Formula & Symmetry & Case & Functional & Result & experimental value \\
\hline
ReWSeS3 & - & free-standing 2D crystal, uniaxial ε = -2% along the shortest lattice translation & r2SCAN & unit-cell edge length a 3.119 angstrom; lattice parameter b 5.653 angstrom; average distance from each atom to its closest neighbor 2.409 angstrom; separation of the outermost nuclei along the surface normal 3.289 angstrom; shortest Re–neighbor distance in the first coordination shell 2.373 angstrom; distance from Re to its farthest first-shell neighbor 2.534 angstrom & - \\
Cd3PbS4 & Pm & - & HSE06 & unit-cell edge length a 7.095 angstrom; lattice parameter b 4.203 angstrom; unit-cell parameter c 7.432 angstrom; mass density 5.051 g/cm3; average distance from each atom to its closest neighbor 2.574 angstrom & - \\
Pt5Yb & P6/mmm & ε_[0001] = +0.8%, uniaxial & r2SCAN & unit-cell edge length a 5.305 angstrom; unit-cell parameter c 4.427 angstrom; mass density 17.68 g/cm3; average distance from each atom to its closest neighbor 2.734 angstrom; shortest Pt–neighbor distance in the first coordination shell 2.652 angstrom; distance from Pt to its farthest first-shell neighbor 2.691 angstrom & - \\
Cu3V & P4/mmm & - & r2SCAN & unit-cell edge length a 2.506 angstrom; unit-cell parameter c 7.553 angstrom; mass density 8.454 g/cm3; average distance from each atom to its closest neighbor 2.506 angstrom; minimum pair distance r_min around Cu sites 2.506 angstrom & - \\
Sr4In3Al & Pmm2 & - & r2SCAN & unit-cell edge length a 4.450 angstrom; lattice parameter b 4.890 angstrom; unit-cell parameter c 12.78 angstrom; mass density 4.312 g/cm3; average distance from each atom to its closest neighbor 3.228 angstrom; shortest Al–neighbor distance in the first coordination shell 2.962 angstrom & - \\
Sr2Y2O4IBr & P4mm & - & HSE06 & unit-cell edge length a 4.074 angstrom; unit-cell parameter c 26.71 angstrom; mass density 4.673 g/cm3; average distance from each atom to its closest neighbor 2.518 angstrom & - \\
Ag3Co4Ir & P3m1 & - & PBEsol & unit-cell edge length a 2.665 angstrom; unit-cell parameter c 17.32 angstrom; mass density 11.71 g/cm3; average distance from each atom to its closest neighbor 2.520 angstrom & - \\
Pd10CdGaAs2 & Pmmm & +0.5% biaxial strain in the (100) plane & r2SCAN & unit-cell edge length a 3.957 angstrom; lattice parameter b 7.020 angstrom; unit-cell parameter c 8.011 angstrom; mass density 10.42 g/cm3; average distance from each atom to its closest neighbor 2.571 angstrom; shortest Cd–neighbor distance in the first coordination shell 2.825 angstrom & - \\
Fe6Al2SnPb3 & Imm2 & at 9 GPa & r2SCAN & unit-cell edge length a 5.087 angstrom; lattice parameter b 8.996 angstrom; unit-cell parameter c 8.806 angstrom; mass density 9.308 g/cm3; average distance from each atom to its closest neighbor 2.572 angstrom; average distance from the Al site to its 6 nearest neighbors 2.543 angstrom & - \\
Ni2Mo3Nb4 & P-3m1 & ε_[1-100] = -1.5%, uniaxial & r2SCAN & unit-cell edge length a 4.390 angstrom; unit-cell parameter c 8.336 angstrom; mass density 9.176 g/cm3; average distance from each atom to its closest neighbor 2.636 angstrom; shortest Nb–neighbor distance in the first coordination shell 2.622 angstrom; distance from Nb to its farthest first-shell neighbor 3.202 angstrom & - \\
Ga2ZnGeO6 & P-6m2 & - & r2SCAN+D3(BJ) & unit-cell edge length a 3.184 angstrom; unit-cell parameter c 12.17 angstrom; mass density 5.806 g/cm3; average distance from each atom to its closest neighbor 1.873 angstrom & - \\
rhombohedral bismuth(III) telluride & R-3m & ε_[0001] = +2.4%, uniaxial & HSE06+D3 & unit-cell edge length a 4.363 angstrom; unit-cell parameter c 31.92 angstrom; mass density 7.580 g/cm3; average distance from each atom to its closest neighbor 3.085 angstrom; shortest Te–neighbor distance in the first coordination shell 3.045 angstrom; distance from Te to its farthest first-shell neighbor 3.248 angstrom & unstrained Bi2Te3 (R-3m): a = 4.35 Å; unstrained Bi2Te3 (tellurobismuthite, R-3m): density = 7.74 g/cm³ \\
Ti3WHfC5 & R3m & under an applied pressure of 4 GPa & r2SCAN & unit-cell edge length a 3.096 angstrom; unit-cell parameter c 37.97 angstrom; mass density 8.947 g/cm3; average distance from each atom to its closest neighbor 2.178 angstrom; shortest Hf–neighbor distance in the first coordination shell 2.247 angstrom; distance from Hf to its farthest first-shell neighbor 2.259 angstrom & - \\
pre-perovskite lead titanium oxide & - & - & r2SCAN & unit-cell edge length a 12.47 angstrom; unit-cell parameter c 3.790 angstrom; mass density 6.834 g/cm3; average distance from each atom to its closest neighbor 1.918 angstrom & a = 12.385, c = 3.82 Å (293 K, synchrotron powder diffraction); PbTiO3 (P4mm): density = 7.9 g/cm³ (single crystal) \\
sodium antimony disulfide (NaSbS2) & C2/m & biaxially strained by -1.5% in the (001) plane & r2SCAN & unit-cell edge length a 12.52 angstrom; lattice parameter b 5.466 angstrom; unit-cell parameter c 5.875 angstrom; mass density 3.809 g/cm3; average distance from each atom to its closest neighbor 2.580 angstrom; shortest Sb–neighbor distance in the first coordination shell 2.437 angstrom & unstrained NaSbS2 (β, NaCl type, high-temperature modification, Fm-3m): density = 3.54 g/cm³ (directly measured, not X-ray density) \\
Cu2CoMgB & P4/mmm & - & r2SCAN & unit-cell edge length a 3.940 angstrom; unit-cell parameter c 3.807 angstrom; mass density 6.213 g/cm3; average distance from each atom to its closest neighbor 2.097 angstrom & - \\
Zn5Cd3Te8 & R3m & under an applied pressure of 4.5 GPa & r2SCAN & unit-cell edge length a 4.304 angstrom; unit-cell parameter c 85.41 angstrom; mass density 6.126 g/cm3; average distance from each atom to its closest neighbor 2.621 angstrom; shortest Te–neighbor distance in the first coordination shell 2.576 angstrom; distance from Te to its farthest first-shell neighbor 2.742 angstrom & - \\
Ga2La & P6/mmm & - & PBEsol & unit-cell edge length a 4.296 angstrom; unit-cell parameter c 4.368 angstrom; mass density 6.622 g/cm3; average distance from each atom to its closest neighbor 2.755 angstrom; shortest Ga–neighbor distance in the first coordination shell 2.480 angstrom; distance from Ga to its farthest first-shell neighbor 2.480 angstrom & a = 4.33, c = 4.41 Å (AlB2 type (C32)) \\
Sn2Ga4FeSc2 & I4/mmm & biaxially strained by +0.75% in the (001) plane & r2SCAN & unit-cell edge length a 4.253 angstrom; unit-cell parameter c 18.98 angstrom; mass density 6.405 g/cm3; average distance from each atom to its closest neighbor 2.656 angstrom; shortest Ga–neighbor distance in the first coordination shell 2.465 angstrom; distance from Ga to its farthest first-shell neighbor 3.037 angstrom & - \\
Mo4Al2Nb3 & P-3m1 & ε_[1-100] = -4.5%, uniaxial & r2SCAN & unit-cell edge length a 4.407 angstrom; unit-cell parameter c 8.361 angstrom; mass density 8.191 g/cm3; average distance from each atom to its closest neighbor 2.636 angstrom; shortest Nb–neighbor distance in the first coordination shell 2.586 angstrom; distance from Nb to its farthest first-shell neighbor 3.259 angstrom & - \\
SnHgAg2Se4 & Pmn2_1 & - & r2SCAN & unit-cell edge length a 8.474 angstrom; lattice parameter b 7.499 angstrom; unit-cell parameter c 7.103 angstrom; mass density 6.261 g/cm3; average distance from each atom to its closest neighbor 2.589 angstrom; shortest Hg–neighbor distance in the first coordination shell 2.654 angstrom & a = 8.461, b = 7.34, c = 6.99 Å (diffraction, on the paper's own axes), density = 6.523 g/cm³ (orthorhombic, calculated from X-ray cell) \\
SnPdTeSe3 & P2_1 & ε_[010] = +2%, uniaxial & r2SCAN & unit-cell edge length a 6.543 angstrom; lattice parameter b 6.279 angstrom; unit-cell parameter c 7.855 angstrom; mass density 6.072 g/cm3; average distance from each atom to its closest neighbor 2.554 angstrom; shortest Pd–neighbor distance in the first coordination shell 2.467 angstrom & - \\
Al3NiCuPt3 & I4mm & - & r2SCAN & unit-cell edge length a 5.554 angstrom; unit-cell parameter c 14.51 angstrom; mass density 11.70 g/cm3; average distance from each atom to its closest neighbor 2.515 angstrom; shortest Ni–neighbor distance in the first coordination shell 2.512 angstrom; distance from Ni to its farthest first-shell neighbor 2.824 angstrom & - \\
Al2Mg6Sr & P4/mmm & biaxially strained by +0.75% in the (001) plane & r2SCAN & unit-cell edge length a 4.647 angstrom; unit-cell parameter c 10.17 angstrom; mass density 2.174 g/cm3; average distance from each atom to its closest neighbor 2.936 angstrom; shortest Sr–neighbor distance in the first coordination shell 3.534 angstrom; distance from Sr to its farthest first-shell neighbor 3.739 angstrom & - \\